DFT results

formula, symmetry, case, method, result, experiment
hexagonal La2O3, "P-3m1, no. 164", -2.4% isotropic strain within the (0001) plane, PET-OMat-S (machine-learned potential), volume per atom 16.3 Å3/atom, unstrained La2O3 (Ia-3): volume 18.62 Å³/atom (diffraction)
NiRu, R-3m, -, r²SCAN, resistivity–mean free path product in the basal plane 4.561 10⁻¹⁶ Ω m²; ρ0λ along c 4.931 10⁻¹⁶ Ω m², -
wolframite-type TaScO4, "P2/c, no. 13", -, PET-OMAD-S (machine-learned potential), θD from elastic constants 472.0 K, -
B2AsBi, "P-4m2, no. 115", -, r²SCAN, E_f 0.45 eV/atom, -
tr3-CaSi2, -, +2.4% strain applied along the [11-20] axis, PBE+D3(BJ), volume per atom 21.9 Å3/atom, unstrained CaSi2 (P-3m1): volume 22.25 Å³/atom (diffraction)
YAl2N3, P-3m1, -, PBE0@PBE, calculated lowest direct bandgap 3.391 eV, -
HgY, "Pm-3m, no. 221", -, GGA-PBEsol, modulus of rigidity (Hill average) 29.80 GPa; Young's modulus (Voigt–Reuss–Hill average) 78.91 GPa; second-order elastic constant C11 99.94 GPa; second-order elastic constant C12 61.97 GPa; second-order elastic constant C44 40.33 GPa; maximum phonon frequency at Γ (simulation cell) 140.1 1/cm, -
AlRuNi, "P3m1, no. 156", -, MACE-MPA-0 (machine-learned potential), E_f -0.20 eV/atom, -